Calculations on Pt3RhCa2Ge4 (space group P-4m2, #115) with r2SCAN yield an E_form of -0.8 eV atom⁻¹.

With r2SCAN, we obtain for PtSrSi2 (space group Cmcm, #63) an E_form of -0.8 eV atom⁻¹.

Calculations on HfBa2Te2S2 (space group I4/mmm, #139) with r2SCAN+rVV10 yield an E_form of -2.0 eV atom⁻¹.

Calculations on Zn5Pd2 (space group P4/mbm, #127) with r2SCAN yield an E_form of -0.3 eV atom⁻¹.

Calculations on CsVCl14 (space group C2) with r2SCAN+rVV10 yield an E_form of -0.8 eV atom⁻¹.

Calculations on BiY6As3Se2 (space group C2/m, #12) with r2SCAN+rVV10 yield an E_form of -1.8 eV atom⁻¹.

With r2SCAN, we obtain for Zr2Ir5Sn (space group Pbam) an E_form of -0.8 eV atom⁻¹.

With r2SCAN, we obtain for Ni3Y2Ge4 (space group Cmce, #64) an E_form of -0.6 eV atom⁻¹.

Calculations on Au2Ir2La5 (space group Cmce, #64) with r2SCAN yield an E_form of -0.8 eV atom⁻¹.

With r2SCAN+U, we obtain for NpBaKO4 (space group I4mm, #107) an E_form of -3.0 eV atom⁻¹.

With r2SCAN, we obtain for Ag3Ca (space group R-3m, #166) an E_form of -0.2 eV atom⁻¹.

With r2SCAN+rVV10, we obtain for Sn5AsTe4 (space group I4/mmm, #139) an E_form of -0.2 eV atom⁻¹.

With r2SCAN, we obtain for AgPt3Ca2Ge4 (space group P-4m2, #115) an E_form of -0.7 eV atom⁻¹.

Calculations on TcFe2Sr3O9 (space group C2/m, #12) with r2SCAN+U yield an E_form of -2.4 eV atom⁻¹.

With r2SCAN+U, we obtain for CH3CeO7S (space group P41, #76) an E_form of -1.9 eV atom⁻¹.

With r2SCAN, we obtain for BaPd3Cu2 (space group P6/mmm) an E_form of -0.4 eV atom⁻¹.

Calculations on MnMoTi2 (space group P4/mmm, #123) with r2SCAN yield an E_form of -0.1 eV atom⁻¹.

With r2SCAN, we obtain for Cs3AcAs2O8 (space group P-3m1, #164) an E_form of -2.2 eV atom⁻¹.

With r2SCAN+U, we obtain for FeMgBiO5 (space group P21/c, #14) an E_form of -1.7 eV atom⁻¹.

Calculations on Ag2YSi2 (space group I4/mmm, #139) with r2SCAN yield an E_form of -0.4 eV atom⁻¹.

Calculations on InNi3 (space group Pmmn, #59) with r2SCAN yield an E_form of 0.0 eV atom⁻¹. When InNi3 (P63/mmc) is measured, the formation enthalpy is -46.93 kJ/mol (298.15 K, experimental value quoted from Schmid).

Calculations on C13H8BrNOS (space group P21, #4) with r2SCAN+rVV10 yield an E_form of 0.0 eV atom⁻¹.

With r2SCAN, we obtain for La5Ni2Si (space group I4/mcm) an E_form of -0.4 eV atom⁻¹.

Calculations on Zr2NiAu (space group Amm2) with r2SCAN yield an E_form of -0.5 eV atom⁻¹.